cubic Na3Sb by HSE => theoretical smallest direct band-gap energy Eg,dir 1.15 eV; vs measured: Na3Sb (hexagonal, Na3As type, P63/mmc): band gap 1.1 eV (n-type)
ThSiO4 in I4_1/a, no. 88 by HSE => theoretical smallest direct band-gap energy Eg,dir 6.84 eV
Mo3VTlS8 in R-3m, no. 166 by HSE => theoretical smallest direct band-gap energy Eg,dir 1.84 eV
KGaCr2O8 in C2/m by HSE => theoretical smallest direct band-gap energy Eg,dir 3.88 eV
Mg2SrN2 in P-3m1, no. 164 by HSE06+D3 => theoretical smallest direct band-gap energy Eg,dir 3.25 eV, density 4.00 g/cm^3
cubic perovskite CsCaCl3 in Pm-3m by HSE => theoretical smallest direct band-gap energy Eg,dir 6.91 eV, density 2.88 g/cm^3, energy relative to competing phases -16 meV atom⁻¹; vs measured: density 2.9 g/cm³
double perovskite TaYSr2O6 by HSE => theoretical smallest direct band-gap energy Eg,dir 5.53 eV; vs measured: band gap 4.7 eV (powder, diffuse reflectance)
HfAgCsTe3 in P2_1/m, no. 11 by r²SCAN+rVV10 => theoretical smallest direct band-gap energy Eg,dir 0.48 eV
HgHfF6 in R-3 by r²SCAN+U => theoretical smallest direct band-gap energy Eg,dir 4.77 eV
Fe2BaSe4 in I4/m, no. 87 by HSE => theoretical smallest direct band-gap energy Eg,dir 2.25 eV
PtNi2Mg4O8 in C2/m, no. 12 by r²SCAN+U => theoretical smallest direct band-gap energy Eg,dir 2.97 eV
MgFeS2O8 in C2/m, no. 12 by r²SCAN+U => theoretical smallest direct band-gap energy Eg,dir 3.64 eV